When Al3PO7 (R3m) is calculated with SevenNet-0 (machine-learned potential), the V/N is 10 Å³ per atom. We ran DFT (PBEsol) on Nb2VRh (Ama2) and found that its V/N is 16 Å³ per atom. When GeSi5C5Sn (P3m1) (at 10 GPa) is calculated with PET-MAD-S 1.6 (machine-learned potential), the V/N is 12 Å³ per atom. When KLaSn2O6 (Imm2) is calculated with MACE-MPA-0+D3(BJ) (machine-learned potential), the V/N is 13 Å³ per atom. We ran PET-OMAD-S (machine-learned potential) on HfZr5As8 (I-4) and found that its V/N is 19 Å³ per atom. We ran HSE03 on LaScMo10 (I4/mmm) and found that its V/N is 17 Å³ per atom. We ran Stillinger-Weber (force field) on cinnabar-type CdTe (P3121) (-0.5% uniaxial strain along [1-100]) and found that its V/N is 32 Å³ per atom. Experiment gives unstrained CdTe (F-43m) a volume of 34.01 Å³/atom (diffraction). When PbGeTe3 (P-31m) is calculated with r2SCAN+rVV10, the V/N is 33 Å³ per atom. When L21 TiRu2Ge is calculated with MS-PBEl, the V/N is 14 Å³ per atom. We ran DFT (PBEsol) on Y2TiRh3 (P4/mmm) and found that its V/N is 18 Å³ per atom. When Al4N3Sb (Cm) is calculated with r2SCAN meta-GGA, the V/N is 15 Å³ per atom. When Cd5S4Se (Cm) (+4.5% uniaxial strain along [010]) is calculated with r2SCAN meta-GGA, the V/N is 26 Å³ per atom.